* NiSnBi, (11-20)-oriented slab, thickness t ≈ 8 Å (ordered-cell indices), Pb substitution at the outermost Sn sites: HISS calculated bandgap 0.00 eV
* CoPS (space group P2_1/c, No. 14): hybrid DFT (HSE06) calculated bandgap 1.31 eV; vs observed: CoPS (pyrite-type derivative, tetragonal): band gap 0.4 eV (298 K)
* Sc3Ru2Ni(110) surface (space group P4/mmm, No. 123), t_film = 6.7 Å: hybrid DFT (HSE06) calculated bandgap 0.00 eV
* Hf2Ge (space group I4/mcm), (101) surface, 6.1 Å film: DFT (PBEsol) calculated bandgap 0.00 eV; vs observed: bulk Hf2Ge (I4/mcm): band gap 0 eV (metallic, no gap)
* BaIr (space group P63/mmc), (11-20) surface, 7.9 Å film: hybrid DFT (HSE06) calculated bandgap 0.00 eV
* SnSiGeSe6 (space group C2, No. 5): DFT (PBEsol) calculated bandgap 1.08 eV
* W5Mo (space group C2/m), (110) surface, 9.0 Å film: r2SCAN+SOC calculated bandgap 0.00 eV
* KInSbH(11-20) surface (space group R3m, No. 160), t_film = 9.1 Å: MS-PBEl calculated bandgap 1.31 eV